kochkarite (PbBi4Te7) (P-3m1, #164) by PBE+D3(BJ) => unit cell dimension a 4.416 Å, lattice constant c 23.87 Å, density ρ 7.975 g/cm^3, average nearest-neighbor distance 3.121 Å, min. Pb–1NN distance 3.211 Å, longest Pb–neighbour distance in the first coordination sphere 3.211 Å [measured: a = 4.409, c = 24 Å, density = 7.89 g/cm³ (kochkarite, calculated from X-ray cell)]
HfZrSi4 (Pmma), +0.5% biaxial strain in the (010) plane by DFT (PBE) => unit cell dimension a 3.689 Å, b-axis length 3.679 Å, lattice constant c 14.77 Å, density ρ 6.330 g/cm^3, average nearest-neighbor distance 2.582 Å, min. Si–1NN distance 2.414 Å
Co7P5As2 (Cmc2_1, #36) by DFT (PBE) => unit cell dimension a 23.70 Å, b-axis length 5.955 Å, lattice constant c 4.964 Å
AgCu5Sn2 (Pm, #6), +1% (100) biaxial strain by DFT (PBEsol) => unit cell dimension a 7.254 Å, b-axis length 4.346 Å, lattice constant c 7.553 Å, density ρ 9.336 g/cm^3, average nearest-neighbor distance 2.622 Å, min. Sn–1NN distance 2.664 Å
TaSTe (P-6m2, #187) by PBE+D3(BJ) => unit cell dimension a 3.374 Å, lattice constant c 13.05 Å, density ρ 8.792 g/cm^3, average nearest-neighbor distance 2.639 Å
HfZrSnS6 (P3m1, #156), +1.5% (0001) biaxial strain by PBE+D3(BJ) => unit cell dimension a 3.687 Å, lattice constant c 17.15 Å, density ρ 4.779 g/cm^3, average nearest-neighbor distance 2.570 Å, min. Hf–1NN distance 2.555 Å, longest Hf–neighbour distance in the first coordination sphere 2.555 Å
t-HfO2 by DFT (PBEsol) => unit cell dimension a 3.570 Å, lattice constant c 5.141 Å, density ρ 10.67 g/cm^3, average nearest-neighbor distance 2.076 Å, min. O–1NN distance 2.076 Å, longest O–neighbour distance in the first coordination sphere 2.571 Å [measured: HfO2 (phase not stated): density = 10.108 g/cm³ (X-ray diffraction)]
ordered InSb0.5As0.5 (P-4m2, #115), external pressure of 2 GPa by DFT (PBE) => unit cell dimension a 4.476 Å, lattice constant c 6.315 Å, density ρ 5.596 g/cm^3, average nearest-neighbor distance 2.709 Å, min. Sb–1NN distance 2.801 Å, longest Sb–neighbour distance in the first coordination sphere 2.801 Å
ThGeO4 (I41/a), +0.75% biaxial strain in the (001) plane by r2SCAN meta-GGA => unit cell dimension a 5.191 Å, lattice constant c 11.46 Å, density ρ 7.931 g/cm^3, average nearest-neighbor distance 1.879 Å, min. Ge–1NN distance 1.774 Å, longest Ge–neighbour distance in the first coordination sphere 1.774 Å [measured: unstrained ThGeO4 (scheelite (α), I41/a): density = 8.05 g/cm³ (X-ray density); unstrained ThGeO4 (scheelite, I41/a): a = 5.14, c = 11.54 Å]
FeCoB2 (Pmc2_1, #26), -3.6% (001) biaxial strain by DFT (PBEsol) => unit cell dimension a 2.897 Å, b-axis length 3.769 Å, lattice constant c 5.423 Å, density ρ 7.651 g/cm^3, average nearest-neighbor distance 1.899 Å, min. Fe–1NN distance 2.017 Å
PbGeS2 (Pmc2_1, #26) by rev-vdW-DF2 => unit cell dimension a 3.924 Å, b-axis length 4.275 Å, lattice constant c 11.12 Å, density ρ 6.123 g/cm^3, average nearest-neighbor distance 2.510 Å, min. S–1NN distance 2.360 Å
corundum-type Mg4Ta2O9 by DFT (PBEsol) => unit cell dimension a 5.159 Å, lattice constant c 14.01 Å, density ρ 6.201 g/cm^3, average nearest-neighbor distance 1.968 Å [measured: a = 5.17, c = 14.143 Å (Nb2Mn4O9 type)]
PtCu3Sn4 (P2/m, #10) by DFT (PBE) => unit cell dimension a 5.219 Å, b-axis length 4.218 Å, lattice constant c 7.191 Å, density ρ 9.025 g/cm^3, average nearest-neighbor distance 2.664 Å, interaxial angle β in the conventional cell 90.12 deg
Si3Ge2Sn (P3m1), +0.75% uniaxial strain along [1-100] by DFT (PBEsol) => unit cell dimension a 4.049 Å, lattice constant c 19.74 Å, density ρ 4.146 g/cm^3, average nearest-neighbor distance 2.432 Å, min. Ge–1NN distance 2.396 Å, longest Ge–neighbour distance in the first coordination sphere 2.642 Å
CoNi3Si8 (R-3m, #166) by DFT (PBE) => unit cell dimension a 3.825 Å, lattice constant c 37.49 Å, density ρ 4.822 g/cm^3, average nearest-neighbor distance 2.322 Å, min. Si–1NN distance 2.286 Å, longest Si–neighbour distance in the first coordination sphere 2.699 Å
LaNi2Zn (P63/mmc) by DFT (PBEsol) => unit cell dimension a 5.194 Å, lattice constant c 16.16 Å, density ρ 8.487 g/cm^3, average nearest-neighbor distance 2.602 Å
HfZr2NbO8 (P-4m2), -2% biaxial strain in the (110) plane by DFT (PBEsol) => unit cell dimension a 3.547 Å, lattice constant c 10.02 Å, density ρ 7.669 g/cm^3, average nearest-neighbor distance 2.063 Å, min. Zr–1NN distance 2.072 Å, longest Zr–neighbour distance in the first coordination sphere 2.074 Å
TiO2(B) (C2/m), +1.2% uniaxial strain along [001] by DFT (PBE) => unit cell dimension a 12.26 Å, b-axis length 3.751 Å, lattice constant c 6.705 Å, density ρ 3.607 g/cm^3, average nearest-neighbor distance 1.864 Å, min. Ti–1NN distance 1.780 Å [measured: TiO2 (C2/m): a = 12.179, b = 3.741, c = 6.525 Å (powder, diffraction, on the paper's own axes); unstrained TiO2 (TiO2(B), monoclinic, C2/m): density = 3.73 g/cm³]
SnGe2SiO8 (P2/m), -1% biaxial strain in the (001) plane by DFT (PBEsol) => unit cell dimension a 4.379 Å, b-axis length 2.895 Å, lattice constant c 9.089 Å, density ρ 6.054 g/cm^3, average nearest-neighbor distance 1.863 Å, min. Si–1NN distance 1.786 Å
CdSb-type ZnSb, uniaxial strain ε = +1% along [100] by r2SCAN meta-GGA => unit cell dimension a 6.279 Å, b-axis length 7.718 Å, lattice constant c 8.113 Å, density ρ 6.322 g/cm^3, average nearest-neighbor distance 2.659 Å, min. Zn–1NN distance 2.656 Å [measured: ZnSb (orthorhombic ZnSb, Pbca): a = 6.205, b = 7.746, c = 8.103 Å (300 K, powder XRD, on the paper's own axes); unstrained ZnSb (Pbca): density = 6.33 g/cm³ (300 K)]
tetragonal K2SnCl6 by r2SCAN meta-GGA => unit cell dimension a 6.973 Å, lattice constant c 10.32 Å, density ρ 2.711 g/cm^3, average nearest-neighbor distance 2.631 Å, min. Sn–1NN distance 2.442 Å, longest Sn–neighbour distance in the first coordination sphere 2.456 Å [measured: a = 7.058, c = 9.978 Å (diffraction); K2SnCl6 (cubic, Fm-3m): density = 2.71 g/cm³]
SiGe (Pm) by DFT (PBEsol) => unit cell dimension a 6.779 Å, b-axis length 3.924 Å, lattice constant c 6.780 Å, density ρ 3.931 g/cm^3, average nearest-neighbor distance 2.379 Å, interaxial angle β in the conventional cell 109.4 deg
CdMnSe2 (R-3m, #166), uniaxial strain ε = -0.75% along [0001] by DFT (PBE) => unit cell dimension a 3.950 Å, lattice constant c 19.33 Å, density ρ 6.204 g/cm^3, average nearest-neighbor distance 2.759 Å, min. Se–1NN distance 2.724 Å, longest Se–neighbour distance in the first coordination sphere 2.864 Å
ordered WSe0.25Te1.75 (P3m1, #156) by rev-vdW-DF2 => unit cell dimension a 3.505 Å, lattice constant c 27.98 Å, density ρ 9.523 g/cm^3, average nearest-neighbor distance 2.707 Å, min. Te–1NN distance 2.731 Å, longest Te–neighbour distance in the first coordination sphere 2.739 Å
hcp Au, +0.8% (11-20) biaxial strain by DFT (PBE) => unit cell dimension a 2.927 Å, lattice constant c 4.912 Å, density ρ 18.19 g/cm^3, average nearest-neighbor distance 2.871 Å, min. Au–1NN distance 2.871 Å, longest Au–neighbour distance in the first coordination sphere 2.982 Å [measured: unstrained Au (P63/mmc): a = 2.9, c = 4.88 Å (diffraction); unstrained Au (native gold, Fm-3m): density = 19.3 g/cm³]
η-AuSn4 (Ccce), -2.25% biaxial strain in the (001) plane by DFT (PBEsol) => unit cell dimension a 6.401 Å, b-axis length 11.47 Å, lattice constant c 6.582 Å, density ρ 9.234 g/cm^3, average nearest-neighbor distance 2.845 Å, min. Sn–1NN distance 2.845 Å [measured: AuSn4 (Ccce): a = 6.547, b = 11.757, c = 6.496 Å (X-ray diffraction, on the paper's own axes); unstrained AuSn4 (η, PtSn4 type, Aea2): density = 9.2 g/cm³]
trigonal K2GeF6, uniaxial strain ε = +1.5% along [0001] by DFT (PBEsol) => unit cell dimension a 5.615 Å, lattice constant c 4.715 Å, density ρ 3.416 g/cm^3, average nearest-neighbor distance 2.046 Å, min. Ge–1NN distance 1.820 Å, longest Ge–neighbour distance in the first coordination sphere 1.820 Å [measured: unstrained K2GeF6 (P-3m1): a = 5.62, c = 4.65 Å (Debye-Scherrer X-ray powder diffraction), density = 3.32 g/cm³]
Zn3GaAlO6 (R3m), -1.5% uniaxial strain along [0001] by DFT (PBEsol) => unit cell dimension a 3.170 Å, lattice constant c 40.94 Å, density ρ 5.437 g/cm^3, average nearest-neighbor distance 1.937 Å, min. O–1NN distance 1.830 Å, longest O–neighbour distance in the first coordination sphere 2.032 Å
FeB-type TiSi, -2.4% (100) biaxial strain by DFT (PBE) => unit cell dimension a 6.686 Å, b-axis length 3.563 Å, lattice constant c 4.890 Å, density ρ 4.330 g/cm^3, average nearest-neighbor distance 2.448 Å, min. Si–1NN distance 2.374 Å [measured: TiSi (Pnma): a = 6.55, b = 3.64, c = 4.99 Å (published cell of synthetic TiSi, on the paper's own axes); unstrained TiSi (Pnma): density = 4.21 g/cm³ (X-ray)]
TiWCu2S4 (P3m1, #156), external pressure of 1 GPa by DFT (PBE) => unit cell dimension a 3.315 Å, lattice constant c 13.38 Å, density ρ 6.349 g/cm^3, average nearest-neighbor distance 2.303 Å, average distance from the Cu site to its first coordination shell 2.282 Å
W2IrAg (Pmm2), at 12 GPa by DFT (PBE) => unit cell dimension a 2.747 Å, b-axis length 4.478 Å, lattice constant c 4.892 Å, density ρ 18.43 g/cm^3, average nearest-neighbor distance 2.746 Å, min. Ir–1NN distance 2.746 Å
ordered Si0.25Ge0.75 (P-4m2, #115), -2% (001) biaxial strain by DFT (PBEsol) => unit cell dimension a 3.887 Å, lattice constant c 5.680 Å, density ρ 4.759 g/cm^3, average nearest-neighbor distance 2.398 Å, min. Ge–1NN distance 2.388 Å, longest Ge–neighbour distance in the first coordination sphere 2.426 Å